Calculated properties

formula & symmetry & theory & remark & volume [A^3/atom] & experiment \\
\hline
Zr4NiPd3Sn4 & No. 215 & r²SCAN & - & 20.8 & - \\
zinc-blende SiGe & - & WC & - & 21.4 & - \\
Al2Ni & P-3m1 & GGA-PBEsol & - & 13.5 & - \\
TiN & - & r²SCAN & - & 9.5 & volume = 9.51 Å³/atom (diffraction) \\
CoCuSi4 & No. 166 & SevenNet-0 (machine-learned potential) & doubtful: it relaxed to a cell whose proportions differ from the given one's by over 8% & 13.7 & - \\
SnSSe & No. 186 & PBE+D3(BJ) & - & 24.0 & - \\
NiCuAl3 & No. 156 & EAM (force field) & - & 15.9 & - \\
NiSi & Pmmn & BLYP & - & 12.5 & NiSi (Pnma): volume = 12.10 Å³/atom (diffraction) \\
KNaZn2F6 & Fm-3m & SevenNet-l3i5 (machine-learned potential) & - & 13.7 & - \\
Ga3PO7 & No. 160 & GFN1-xTB (tight binding) & - & 11.8 & volume = 10.98 Å³/atom (293 K, diffraction) \\
cubic BaTiO3 & Pm-3m & GGA-PBEsol & - & 12.5 & volume = 12.87 Å³/atom (diffraction) \\
CuPt-ordered GaAlAs2 & - & PET-OMat-S (machine-learned potential) & - & 23.7 & - \\